Calculated properties

| crystal | symmetry | case | functional | remark | result | experimental value |
|---|---|---|---|---|---|---|
| SiAl2 | P-3m1 | (10-10) surface, 17.2 Å film | DFT-PBE | - | workfunction 4.18 eV | - |
| Ge7Sn | P3m1 | As dopant on a Ge site (AsGe) (site 6 of 7), 1 in every 28 substituted | MACE-MPA-0 (machine-learned potential) | - | substitution energy E_sub 0.07 eV | - |
| AuAlV2O7 | C2 | - | DFT-PBEsol | - | cell length a 7.086 Å; unit-cell parameter b 7.909 Å; cell length c 4.919 Å | - |
| (100)-oriented TaMn surface | Cmmm | thickness t = 6.4 Å | DFT-PBE | - | density of electronic states g(E) within roughly 0.2 eV on either side of the Fermi level 0.922 states/eV per atom; electron spin polarization in an energy window around E_F -7.99 %; highest spin magnetic moment among all atomic sites 3.583 μB | - |
| Ti2Si2N4SO | Cm | - | DFT-PBE | - | maximum zone-centre phonon frequency ω_max of the modelled cell 954.3 1/cm | - |
| SnGeSi4 | P-1 | neutral antisite Si on the Ge sublattice (SiGe), 36-atom supercell, referenced to the pure elements | vdW-DF-cx | doubtful: it includes the strain energy of another functional's geometry | formation energy 0.00 eV | - |
| Sn2Ge5Si | R3m | neutral antisite Ge on the Sn sublattice (GeSn) (next to 4 Ge), 32-atom supercell, referenced to the pure elements | r2SCAN+rVV10 | doubtful: it includes the strain energy of another functional's geometry | formation energy -0.07 eV | - |
| AlOCl | Pmmn | - | PBE+D3(BJ) | - | volume per atom 14.9 Å^3/atom | volume = 16.71 Å³/atom (diffraction) |